{"formula": "intermetallic Fe2Be", "sg": "No. 140", "case": "(101) surface plane", "xc": "r2SCAN", "surface energy [J/m2]": 2.6}
{"formula": "Bi3S4 (bismuth sulfide)", "sg": "No. 166", "xc": "optB86b-vdW", "magnetic moment [μB/atom]": 0.0}
{"formula": "Cd4TeSeS2", "sg": "No. 82", "case": "temperature: 300", "xc": "r2SCAN+rVV10", "lattice thermal conductivity in its best direction at 300 K by the Boltzmann equation in r2SCAN [W/(m K)]": 4.12, "mean lattice thermal conductivity with one isotope of each element at 300 K by the Boltzmann equation in r2SCAN [W/(m K)]": 4.12, "share of the heat-carrying phonons' scattering that is by four-phonon collisions at 300 K by the Boltzmann equation in r2SCAN [%]": 25.5, "free path beyond which half of the heat is carried at 300 K by the Boltzmann equation in r2SCAN [nm]": 156.0, "lattice thermal conductivity along a at 300 K by the Boltzmann equation in r2SCAN [W/(m K)]": 4.12, "lattice thermal conductivity along b at 300 K by the Boltzmann equation in r2SCAN [W/(m K)]": 4.12}
{"formula": "Ti2FeSi2 (titanium iron silicide)", "sg": "No. 12", "xc": "r2SCAN+rVV10", "largest atomic moment [μB]": 1.00, "magnetisation [T]": 0.00, "size of the spin polarisation at Fermi level [%]": 0.00, "lead of parallel spins over the best other order [meV per magnetic atom]": -15}
{"formula": "Ag2NiF6", "sg": "P42/mnm", "xc": "r2SCAN", "volume [Å³/atom]": 13}
{"formula": "intermetallic Sr2Ga3Sn", "sg": "No. 69", "xc": "r2SCAN", "width of the hyperbolic range of photon energy [eV]": 0.00, "chroma C*": 11, "lightness L*": 76.9, "redness a*": -4, "yellowness b*": 10, "least plasma energy over polarisations [eV]": 2.05}
{"formula": "CsAl(SeO4)2", "sg": "P-3", "xc": "r2SCAN", "lattice thermal conductivity in its best direction at 300 K by the Boltzmann equation in r2SCAN [W/(m K)]": 2.71}
{"formula": "CuPt-ordered GaAs0.5P0.5", "sg": "No. 160", "xc": "r2SCAN", "lattice thermal conductivity in its best direction at 300 K by the Boltzmann equation in r2SCAN [W/(m K)]": 43.32, "rise in the lattice thermal conductivity in r2SCAN at 300 K with one isotope of each element [%]": 2.9}
{"formula": "NaMg(SO4)F·2H2O", "sg": "No. 11", "xc": "AMSET without the carriers' screening of phonons (r2SCAN's bands fitted to HSE06's, with spin-orbit coupling)", "mobility of holes at 600 K by AMSET [cm²/(V s)]": 0.0, "peak power factor with holes at 600 K by AMSET [μW/(cm K²)]": 0.2, "Seebeck coefficient with 10¹⁹ holes per cm³ at 600 K by AMSET [μV/K]": 582, "peak figure of merit with holes at 600 K for an assumed lattice": 0.01, "mobility of holes at 600 K by AMSET along the second-best axis [cm²/(V s)]": 0.0, "rate at which polar phonons scatter holes in the pure crystal at 600 K [per ps]": 1578.8}
{"formula": "intermetallic Y2ReAl3", "sg": "No. 166", "case": "spin-orbit: if heavy", "xc": "Eliashberg theory (on r2SCAN's linear response, with PBEsol's spin-orbit correction)", "superconducting temperature by isotropic Eliashberg theory in r2SCAN, with any correction for spin-orbit coupling [K]": 1.7, "superconducting temperature by anisotropic Eliashberg theory in r2SCAN, with any correction for spin-orbit coupling [K]": 1.8, "electron-phonon coupling λ in r2SCAN, with any correction for spin-orbit coupling": 0.56, "logarithmic mean energy of the phonons that couple in r2SCAN, with any correction for spin-orbit coupling [meV]": 14.0, "Sommerfeld coefficient γ in r2SCAN, with any correction for spin-orbit coupling [mJ/(mol K²)]": 12.05, "London penetration depth without defects in r2SCAN, with any correction for spin-orbit coupling [nm]": 63}
{"formula": "In2ZrSe3 (indium zirconium selenide)", "sg": "No. 11", "xc": "r2SCAN", "formation energy [eV/atom]": -1.0}
{"formula": "intermetallic Tm4NiAl", "sg": "No. 216", "case": "wavelength: 365, thickness: 10", "xc": "r2SCAN, from the optical spectrum", "plasma energy of the free electrons [eV]": 1.79}
{"formula": "K2Te3O7", "sg": "No. 2", "xc": "r2SCAN", "bulk modulus [GPa]": 24}
{"formula": "Zr2CuGe2 (zirconium copper germanide)", "sg": "No. 12", "xc": "r2SCAN", "volume [Å³/atom]": 17}
{"formula": "La2Ni5C3 (lanthanum nickel carbide)", "sg": "No. 127", "lab value": "volume = 13.98 Å³/atom (diffraction)", "xc": "r2SCAN", "volume [Å³/atom]": 14}
{"formula": "Na3FeO3 (sodium iron oxide)", "sg": "No. 14", "xc": "r2SCAN", "remark": "without scattering by spins", "lattice thermal conductivity along a at 300 K by the Boltzmann equation in r2SCAN [W/(m K)]": 3.30, "lattice thermal conductivity along b at 300 K by the Boltzmann equation in r2SCAN [W/(m K)]": 2.32, "lattice thermal conductivity along c at 300 K by the Boltzmann equation in r2SCAN [W/(m K)]": 3.62, "mean lattice thermal conductivity with one isotope of each element at 300 K by the Boltzmann equation in r2SCAN [W/(m K)]": 2.94, "lattice thermal conductivity in its best direction at 300 K by the Boltzmann equation in r2SCAN [W/(m K)]": 3.69}
{"formula": "ordered Ta0.5Nb0.5C", "sg": "No. 166", "xc": "r2SCAN", "formation energy [eV/atom]": -0.7}
{"formula": "Ga2TeS2", "sg": "No. 109", "xc": "an independent-particle absorption spectrum (r2SCAN, shifted to HSE06's gap)", "theoretical height of the onset of absorption above the band gap [eV]": 0.15, "birefringence at 589 nm": 0.009, "refractive index at 589 nm": 2.61}
{"formula": "Ba5YO6", "sg": "C2/m", "xc": "r2SCAN", "magnetic moment [μB/atom]": 0.0}
{"formula": "ZnCu2SiTe2S2", "sg": "No. 42", "case": "temperature: 300", "xc": "HSE06", "lattice thermal conductivity in its best direction at 300 K by the Boltzmann equation in HSE06 [W/(m K)]": 4.83, "mean lattice thermal conductivity with one isotope of each element at 300 K by the Boltzmann equation in HSE06 [W/(m K)]": 4.27, "share of the heat-carrying phonons' scattering that is by four-phonon collisions at 300 K by the Boltzmann equation in HSE06 [%]": 15.4, "free path beyond which half of the heat is carried at 300 K by the Boltzmann equation in HSE06 [nm]": 88.1, "lattice thermal conductivity along a at 300 K by the Boltzmann equation in HSE06 [W/(m K)]": 4.13, "lattice thermal conductivity along b at 300 K by the Boltzmann equation in HSE06 [W/(m K)]": 4.83}
{"formula": "intermetallic Y4ZnGa3", "sg": "No. 229", "xc": "r2SCAN", "formation energy [eV/atom]": -0.6}
{"formula": "Mg2ZnAs2 (magnesium zinc arsenide)", "sg": "No. 156", "xc": "r2SCAN+rVV10", "bulk modulus [GPa]": 65}
{"formula": "ScTiO3", "sg": "R-3", "xc": "r2SCAN+U", "shear modulus [GPa]": 58, "Young's modulus [GPa]": 158}
{"formula": "alpha-NaFeO2-type HfSrN2", "xc": "r2SCAN", "theoretical band gap [eV]": 0.6}
{"formula": "Bi2O6S", "sg": "No. 15", "xc": "r2SCAN", "magnetic moment [μB/atom]": 0.0}
{"formula": "Ag2CdSiTeS3", "sg": "Cm", "xc": "B3LYP", "volume [Å³/atom]": 26}
{"formula": "Hg4BeSe5 (mercury beryllium selenide)", "sg": "No. 82", "case": "temperature: 300", "xc": "Boltzmann equation in PET-MAD, on a structure that the potential relaxed and DFT didn't", "mean width of the phonons, as a share of their frequency, at 300 K by the Boltzmann equation in a learned potential [%]": 9.50}
{"formula": "Ba2Ag2Sn", "sg": "C2/c", "case": "(31-1) surface", "xc": "r2SCAN+rVV10", "surface energy [J/m2]": 0.7}
{"formula": "intermetallic FeSn4", "sg": "No. 123", "xc": "r2SCAN", "formation energy [eV/atom]": 0.1}
{"formula": "TaNi4Al3", "sg": "P4/mmm", "xc": "r2SCAN, from the optical spectrum", "plasma energy of the free electrons [eV]": 4.38}
{"formula": "monoclinic MoGd2O6", "xc": "r2SCAN+U, with HSE06's ε∞", "highest vibration at Γ, with the longitudinal shift [cm⁻¹]": 880, "largest principal refractive index": 2.09}
{"formula": "Ba4Hf3O10", "sg": "I4/mmm", "xc": "r2SCAN+rVV10", "volume [Å³/atom]": 15}